Computed values

When Ag2CuAu9 [C2/m] is calculated with PET-OMat-S (machine-learned potential) (remark: without LO-TO splitting), the highest Γ-point phonon frequency is 147 1/cm. We ran PBEsol on a sheet of Ge2Bi2Se5 (+1% biaxial strain in its plane) and found that its electron affinity (EA) is 5.02 eV. When CdLi5 [P-62m] is calculated with PET-MAD-S 1.6 (machine-learned potential), the V/N is 18.5 Å^3/atom. When La4TiZrO10 [Amm2] is calculated with PBEsol, the V/N is 16.8 Å^3/atom. We ran r²SCAN+D3(BJ) on VHf2Pt2S10 [P-3m1] and found that its formation energy per atom is -1.15 eV/atom. We ran LDA on MnCo3Pd [Imm2] (remark: doubtful) and found that its theoretical electronic band gap is 0.00 eV. When MgSc4Co5 [P4/mmm] (using the MgV4Co5 cell parameters) is calculated with optB88-vdW (remark: doubtful), the average DOS within approximately ±0.2 eV of the Fermi level is 0.365 states/eV per atom. When Ti5Rh3 [Im-3m] is calculated with PET-OMat-S (machine-learned potential), the G_VRH is 46.36 GPa, the E_Hill is 126.9 GPa, the single-crystal elastic constant C11 is 219.1 GPa, the single-crystal elastic constant C12 is 131.8 GPa, the single-crystal elastic constant C44 is 48.25 GPa and the Poisson's ratio ν_H in the Hill approximation is 0.369. We ran RPA@r²SCAN on ScZrRuIn [P4mm] and found that its formation energy per atom is -0.54 eV/atom. We ran HSEsol on IrB [Cmcm] (under biaxial strain of +3% in the (010) plane, other dimensions fixed) and found that its theoretical electronic band gap is 0.00 eV. When Nb3VCr2Co2 [Cmmm] is calculated with r2SCAN, the average DOS within approximately ±0.4 eV of the Fermi level is 0.901 states/eV per atom and the energy relative to the ordered I4mm structure is -29.92 meV/atom. We ran rev-vdW-DF2 on VSe2 [P-3m1] (nonmagnetic calculation) and found that its cell length a is 3.321 angstrom, its c lattice constant is 6.150 angstrom, its crystallographic density D_x is 5.904 g/cm^3 and its mean NN distance is 2.481 angstrom. When VSe2 (1T, P-3m1) is measured, a = 3.35, c = 6.12 Å. We ran MACE-MPA-0 (machine-learned potential) on CdPbAs2 [Ama2] and found that its incompressibility is 45 GPa. We ran HSE06 on Ag3BiO4 [P1] and found that its average DOS within approximately ±0.4 eV of the Fermi level is 0.299 states/eV per atom. When LuSbO4 [I41/amd] is calculated with HSE06, the V/N is 14.3 Å^3/atom. We ran PBEsol on Sc4AgNi2Cd [R-3m] and found that its theoretical electronic band gap is 0.00 eV. When PbTiO3 [P21/m] is calculated with PET-MAD-S 1.6+D3(BJ) (machine-learned potential), the V/N is 14.9 Å^3/atom. As measured, PbTiO3 (P4mm) has a volume of 12.63 Å³/atom (diffraction). We ran HSE06 on Ti2VMo2 [R-3m] and found that its average DOS within approximately ±0.2 eV of the Fermi level is 0.918 states/eV per atom. When InZr4TiN4 [Cm] is calculated with PET-OMAD-S (machine-learned potential), the minimum optical phonon frequency ω_min at the Γ point (imaginary modes negative) is 129.1 1/cm. When Ba2WCuO6 [I4/mmm] (+2% biaxial strain in the (001) plane) is calculated with r2SCAN, the relative change in the (001) interplanar spacing is -2.669 %. We ran HISS on SrOsF6 [R-3] and found that its V/N is 13.3 Å^3/atom. We ran TASK on Al7Sb5As2 [R3m] (under biaxial strain of +2% in the (0001) plane, other dimensions fixed) and found that its direction-averaged hole mass m_h (harmonic mean) is 0.292 mₑ. We ran HSE06 on RhAsS [Pmn21] and found that its threshold energy for strong absorption (10 per micrometer) is 2.140 eV, its reflectance at 589 nm is 44.51 %, its n(589 nm) is 4.977, its extinction coefficient κ (λ = 589 nm) is 0.388, its n(193 nm) is 1.775 and its extinction coefficient κ (λ = 193 nm) is 2.596. We ran r2SCAN on Y4SnSbS2 [P2/m] (biaxially strained by -1.6% in the (010) plane) and found that its longest center-to-vertex distance in the S coordination polyhedron is 2.893 angstrom and its relative change in the (010) interplanar spacing is 1.233 %.